Calculated properties

Q: What does r²SCAN+rVV10 give for the (101) surface plane of orthorhombic TaReSi (Pnma, orthorhombic)?
A: The surface energy γ is 2.88 J/m^2.

Task: estimate the r²SCAN+rVV10 result for the (100) surface plane of cubic ZrCu4Ag (F-43m, cubic).
Answer: surface energy γ 2.06 J/m^2

Q: What does HSE06 hybrid DFT give for CuIn3P2Te2 (Fmm2)?
A: The computed band gap is 0.89 eV.

Q: What does r2SCAN meta-GGA give for the (001) surface of Ho2NiAl8 (P4/mmm) (no spin)?
A: The surface energy γ is 1.27 J/m^2.

Task: estimate the r2SCAN meta-GGA result for triclinic PbZn15Si8O32 (P1, triclinic).
Answer: r2SCAN high-frequency relative permittivity 3.09

Q: What does r2SCAN meta-GGA give for Chevrel-phase PbMo6S8 (remark: the magnetic order is undecided)?
A: The maximum magnetic moment on an individual atom is 0.14 μ_B, the spontaneous magnetization is 0.06 T, the spin polarization ratio at the Fermi energy (absolute value) is 11 % and the min(E_non-FM) − E_FM is 2 meV per magnetic atom.

Q: What does r²SCAN+rVV10 give for HP-Bi2O3 (P31c, trigonal)?
A: The atomic volume is 15.5 Å3/atom.
Measurements on Bi2O3 (P-421c) find a volume of 16.91 Å³/atom (diffraction).

Q: What does r2SCAN meta-GGA give for the (010) surface plane of orthorhombic Co6Ge2Si (Amm2, orthorhombic)?
A: The surface energy γ is 1.60 J/m^2.

Q: What does r²SCAN0 give for rhombohedral Ba24Sr7MgO32 (R3m, rhombohedral)?
A: The atomic volume is 20.1 Å3/atom.

Q: What does r2SCAN meta-GGA give for hexagonal SrCuSb (P6_3/mmc, hexagonal)?
A: The density is 5.79 g/cm³, the E_compound − E_competing phases is -55 meV/atom and the crystal binding energy relative to isolated atoms is 3.58 eV/atom.

Task: estimate the r2SCAN meta-GGA result for monoclinic NaGdCoWO6 (P2_1, monoclinic).
Answer: atomic volume 11.6 Å3/atom

Task: estimate the r2SCAN meta-GGA result for the (100) surface plane of orthorhombic MgBeO2 (Pna2_1, orthorhombic).
Answer: surface energy γ 1.28 J/m^2

Q: What does r2SCAN meta-GGA give for Hf3TiC4 (R-3m)?
A: The density is 10.99 g/cm³, the E_compound − E_competing phases is 34 meV/atom, the crystal binding energy relative to isolated atoms is 7.80 eV/atom and the Fermi-level density of states is 0.12 per eV per atom.

Q: What does r2SCAN meta-GGA give for tetragonal PrMg2Au4 (I4/mmm, tetragonal)?
A: The atomic volume is 20.0 Å3/atom.

Task: estimate the r2SCAN meta-GGA result for monoclinic LiBi3Si2O9 (P2_1/c, monoclinic).
Answer: density 6.30 g/cm³, E_compound − E_competing phases 71 meV/atom and crystal binding energy relative to isolated atoms 4.96 eV/atom

Q: What does HSEsol give for CdIn2SnAs4 (I-42m)?
A: The atomic volume is 27.6 Å3/atom.

Task: estimate the r2SCAN meta-GGA result for In3AlO6 (Ia-3).
Answer: atomic volume 11.9 Å3/atom

Task: estimate the r2SCAN meta-GGA result for triclinic ScSeS (P-1, triclinic) (anion: S).
Answer: reaction energy for hydrolysis to H2S -0.69 eV per H₂O

Task: estimate the r2SCAN meta-GGA result for orthorhombic Sm2Ta3O8S2 (Pbam, orthorhombic) (remark: 4f moments left out).
Answer: maximum magnetic moment on an individual atom 0.28 μ_B, spontaneous magnetization 0.00 T and min(E_non-FM) − E_FM -114 meV per magnetic atom

Task: estimate the r²SCAN+U result for triclinic SrBiVO5 (P-1, triclinic).
Answer: density 5.59 g/cm³ and E_compound − E_competing phases -23 meV/atom

Task: estimate the r2SCAN meta-GGA result for the (110) surface of L12 LaPd3 (Pm-3m).
Answer: vacuum work function 3.58 eV

Q: What does r2SCAN meta-GGA give for wurtzite ZnTe (P6_3mc, hexagonal)?
A: The r2SCAN high-frequency relative permittivity is 7.66.
Experimentally, ZnTe (sphalerite, F-43m) has an electronic permittivity of 7.28.

Task: estimate the RPBE result for the (10-11) surface of Pd3S8 (R-3).
Answer: H adsorption energy (RPBE) -0.23 eV, O adsorption energy (RPBE) 1.38 eV and ΔE_H* − ΔE_O* (RPBE) -1.61 eV

Q: What does r2SCAN meta-GGA give for the (001) surface of Pt5ZnP (P4/mmm)?
A: The surface energy γ is 1.43 J/m^2.